DFT results

formula; system; functional; V/N [Å³ per atom]; observed
chalcopyrite copper indium telluride; (001) biaxial strain, ε = +1%; r²SCAN; 31; unstrained CuInTe2 (I-42d): volume 29.33 Å³/atom (diffraction)